Computed values

Tl (P63/mmc), -0.5% biaxial strain in the (0001) plane by PBE (remark: doubtful: the k-mesh, or the interpolation on it, may be too coarse; without LO-TO splitting) → highest zone-center phonon 80 cm⁻¹
ScAlN2 (C2/m), -1.6% biaxial strain in the (010) plane by PBEsol (remark: without LO-TO splitting) → highest zone-center phonon 735 cm⁻¹
TiVMoSi6 (P2) by PET-MAD-S 1.6 (machine-learned potential) (remark: without LO-TO splitting) → highest zone-center phonon 423 cm⁻¹
SnCSi2O8 (Pmmm) by MACE-MPA-0 (machine-learned potential) (remark: without LO-TO splitting) → highest zone-center phonon 950 cm⁻¹
CsYNi4As4 (C2/m) by MACE-MPA-0 (machine-learned potential) (remark: without LO-TO splitting) → highest zone-center phonon 290 cm⁻¹
HfSSe, ultrathin sheet, biaxially strained in plane by -1% by PET-MAD-S 1.6 (machine-learned potential) (remark: without LO-TO splitting) → highest zone-center phonon 309 cm⁻¹
zinc-blende CdTe, (111) plane strained biaxially by +3% by bond-order (force field) (remark: without LO-TO splitting) → highest zone-center phonon 177 cm⁻¹; vs experiment: unstrained CdTe (F-43m): highest zone-centre phonon 141 cm⁻¹ (Raman scattering)
GeSi5 (I-4m2) by LDA (remark: without LO-TO splitting) → highest zone-center phonon 506 cm⁻¹
GaSb, ultrathin sheet by r²SCAN (remark: without LO-TO splitting) → highest zone-center phonon 192 cm⁻¹
Si3C5 (P-43m), (001) in-plane biaxial strain of -2.25%, no out-of-plane cell relaxation by PBE+D3 (remark: without LO-TO splitting) → highest zone-center phonon 943 cm⁻¹
LaAlO3 (P-3m1) by PBEsol (remark: without LO-TO splitting) → highest zone-center phonon 698 cm⁻¹
Cd2Hg2STe3 (Pm) by PBEsol (remark: without LO-TO splitting) → highest zone-center phonon 251 cm⁻¹